First-principles data

* Mo4InC2As [P-6m2], on the lattice of V4InC2As: GGA-PBEsol resistivity from phonons at 300 K (in the basal plane) 28.32 μΩ cm, resistivity from phonons at 300 K (along c) 126.3 μΩ cm, electron-phonon coupling constant λ 0.953, electrons' mean free path at 300 K 2.567 nm
* CsAcSeTe [R3m]: r2SCAN+D3(BJ)-ATM+SOC formation energy -1.94 eV/atom
* AgAlS<sub>2</sub> [R-3m], biaxial ε<sub>∥</sub> = -1%, (0001) plane: GGA-PBEsol energy relative to the unstrained cell 1.892 meV/atom, mean in-plane stress, positive in tension -1.467 GPa
* Hg3ZnSe4 [R3m]: HSE06 theoretical smallest direct gap 0.204 eV
* tetragonal KRb3Pt2H4 (potassium rubidium platinum hydride) [P-4m2, tetragonal]: r²SCAN volume 26.1 Å³/atom
* CaPdPtGa<sub>2</sub> [I-4m2]: HSE06 theoretical band gap 0.00 eV
* Li3PS3 [R3m]: r²SCAN hole mass (harmonic mean over directions) 1.978 m_e
* Pt<sub>3</sub>Cd [Pm-3m], in the Pt<sub>3</sub>In lattice: HSE06 density of states within about 0.2 eV of the Fermi level 0.733 states/eV per atom, mean Fermi velocity 5.343 10⁵ m/s
* MoPt<sub>4</sub> [I4/m]: mBEEF theoretical band gap 0.00 eV
* BaSrCu<sub>2</sub>Zn<sub>2</sub> [P-3m1]: r²SCAN density 5.356 g/cm³, mean distance to the nearest neighbour 2.818 Å, lattice constant a 4.392 Å, lattice constant c 8.962 Å, mean distance from the Cu site to its 3 nearest neighbours 2.536 Å
* Mg<sub>2</sub>Cd [C2/c]: mBEEF density of states within about 0.2 eV of the Fermi level 0.297 states/eV per atom
* SiO2 [P21/c], -2.4% biaxial strain in the (001) plane: HSE06+BSE binding energy of the lowest direct exciton 1.233 eV, refractive index at 589 nm with excitons 1.563; vs expt.: unstrained SiO2 (amorphous, vitreous silica): refractive index 1.45; unstrained SiO2 (α-quartz, P3121): exciton binding energy 0.6 eV (single crystal, approximate, absorption edge minus first exciton peak)
* Mg2Sc2MoWO8 [C2/m]: r²SCAN (remark: not the ground state) lowest optical phonon at the zone centre (negative if imaginary) -267.6 cm⁻¹
* In5P4Sb [Imm2], -1.2% biaxial strain in the (100) plane: GGA-PBEsol volume 26.6 Å³/atom
* moissanite-6H (SiC), (10-10)-plane biaxial strain: +1%, cell clamped out of plane: r²SCAN (remark: without LO-TO splitting) highest zone-center phonon frequency 932 cm-1; vs expt.: unstrained SiC (3-layer polytype, F-43m): highest zone-centre phonon 795 cm⁻¹ (Raman)
* Zr<sub>2</sub>CuAs<sub>4</sub> [P-4m2]: r²SCAN lattice constant a 3.766 Å, lattice constant c 9.146 Å, density 6.987 g/cm³, mean distance to the nearest neighbour 2.594 Å
* MgAg<sub>2</sub>SnSe<sub>4</sub> [I-4]: GGA-PBEsol lattice constant a 6.015 Å, lattice constant c 11.81 Å, density 5.245 g/cm³, mean distance to the nearest neighbour 2.577 Å
* half-Heusler TaRhSn, biaxial ε<sub>∥</sub> = +3%, (001) plane: PET-MAD-S 1.6 (machine-learned potential) volume 20.1 Å³/atom
* GaAl<sub>3</sub>As<sub>3</sub>Sb [P3m1]: SevenNet-0+D3(BJ) (machine-learned potential) (remark: without LO-TO splitting) highest zone-center phonon frequency 349 cm-1
* HfSeTe [F-43m]: PET-OMAD-S (machine-learned potential) shear modulus (Hill average) 20.74 GPa, Young's modulus (Hill average) 52.15 GPa, elastic constant C11 58.00 GPa, elastic constant C12 24.66 GPa, elastic constant C44 24.01 GPa, Poisson's ratio (Hill average) 0.257
* Hf<sub>3</sub>Pd<sub>3</sub>Cu<sub>2</sub>AuIn<sub>3</sub> [Imm2]: PET-OMAD-S (machine-learned potential) transverse speed of sound in a polycrystal 1.715 km/s, elastic Debye temperature 224.0 K
* Ag<sub>3</sub>AsS<sub>4</sub> [I-42m]: HSE06 formation energy -0.17 eV/atom
* Al<sub>2</sub>Ga<sub>4</sub>As<sub>3</sub>Sb<sub>3</sub> [P3m1]: r²SCAN formation energy -0.35 eV/atom
* InAsSb<sub>2</sub>Se<sub>2</sub>Te<sub>4</sub> [Pm]: rVV10 formation energy -0.14 eV/atom
* beta-Lu<sub>2</sub>Si<sub>2</sub>O<sub>7</sub>, P = 8 GPa: r²SCAN lattice constant a 6.699 Å, lattice constant b 8.604 Å, lattice constant c 4.651 Å, density 6.548 g/cm³, mean distance to the nearest neighbour 1.712 Å, shortest distance from O to its first shell of neighbours 1.605 Å; vs expt.: Lu2Si2O7 (C2/m): a = 6.762, b = 8.835, c = 4.711 Å (293 K, X-ray diffraction, on the paper's own axes); Lu2Si2O7 (thortveitite type, monoclinic, C2/m) at ambient pressure: density 6.23 g/cm³
* VTaCO [P-6m2]: HSE06 (remark: doubtful: it includes the strain energy of another functional's geometry) formation energy -0.83 eV/atom
* AuCu [R-3m]: AM05 resistivity times mean free path, ρλ (in the basal plane) 7.538 10⁻¹⁶ Ω m², resistivity times mean free path, ρλ (along c) 8.173 10⁻¹⁶ Ω m²
* ordered Mg<sub>0.25</sub>Zn<sub>0.75</sub>O [P-4m2]: HSE06 theoretical smallest direct gap 2.930 eV; vs expt.: Mg0.25Zn0.75O (alloy, P63mc): band gap 3.83 eV (film, optical absorption)
* In2GaAlP4 [Pm]: GGA-PBEsol volume 22.8 Å³/atom
* WMo<sub>2</sub>S<sub>4</sub>Te<sub>2</sub> [Cm], -1% axial strain in the [010] direction: rVV10 (remark: without LO-TO splitting) highest zone-center phonon frequency 404 cm-1
* Na<sub>2</sub>LiAlI<sub>4</sub> [I4/mmm]: WC elastic Debye temperature 165.1 K
* trigonal Pb6SSeTe4 [P3m1, No. 156]: r2SCAN+rVV10 (remark: doubtful) mean electron effective mass 0.15 m_e